First-principles data

compound & symmetry & experimental value & method & shear elastic modulus [GPa] & Young's modulus [GPa] \\
\hline
AgMn(PO4)2 & P21/c & - & r²SCAN+U & 47 & 119 \\
ZrFe3Ge2 & Pmmn & - & r²SCAN & 49 & 130 \\
Ca2MnAs2 & Ibam & - & r²SCAN+rVV10 & 28 & 72 \\
Ni3 Rh5 & Cmmm & - & r²SCAN & 115 & 297 \\
Al1 Ge1 Se1 & R-3m & - & r²SCAN+rVV10 & 23 & 57 \\
Nb2 Ni3 Se8 & Pbam & - & r²SCAN & 25 & 59 \\
Ir3 Ni1 & I4/mmm & - & r²SCAN+rVV10 & 182 & 463 \\
Ag2 Hg1 Se3 Sn1 Te1 & Cm & - & r²SCAN+rVV10 & 12 & 32 \\
S2 Te1 Y2 & Immm & - & r²SCAN+rVV10 & 25 & 65 \\
Cu3 Hg1 Te2 & C2/m & - & r²SCAN+rVV10 & 9 & 25 \\
Bi2 Mg2 Yb1 & P-3m1 & - & r²SCAN & 27 & 66 \\
CdAlSbTe & Pmn21 & - & r²SCAN+rVV10 & 21 & 56 \\
TiMn$_{2}$ Laves phase & - & Young's modulus = 217 GPa (micro-indentation at room temperature) & r²SCAN & 93 & 206 \\
Mo1 N2 Zr1 & Pnma & - & r²SCAN & 161 & 407 \\
KTlGeS3 & C2/m & - & r²SCAN+rVV10 & 8 & 21 \\
Cs4 Hg10 Pt3 & I4/mmm & - & r²SCAN & 10 & 28 \\
In2 S2 Se1 & I4$_{1}$md & - & r²SCAN+rVV10 & 12 & 31 \\
Bi1 Cu3 S3 & P2$_{1}$2$_{1}$2$_{1}$ & - & r²SCAN & 14 & 39 \\
Li1 Pd7 & Fm-3m & - & r²SCAN & 58 & 156 \\
O5 Si1 V2 & Fddd & - & r²SCAN+U & 73 & 195 \\
Cl1 Se1 V1 & I-4m2 & - & r²SCAN & 23 & 57 \\
Mo1 Sn2 & P6$_{2}$22 & - & r²SCAN & 76 & 191 \\
beta-lithium aluminide & - & - & r²SCAN & 40 & 94 \\
Cu5Zn6V6O26 & P-1 & - & r²SCAN+U & 43 & 110 \\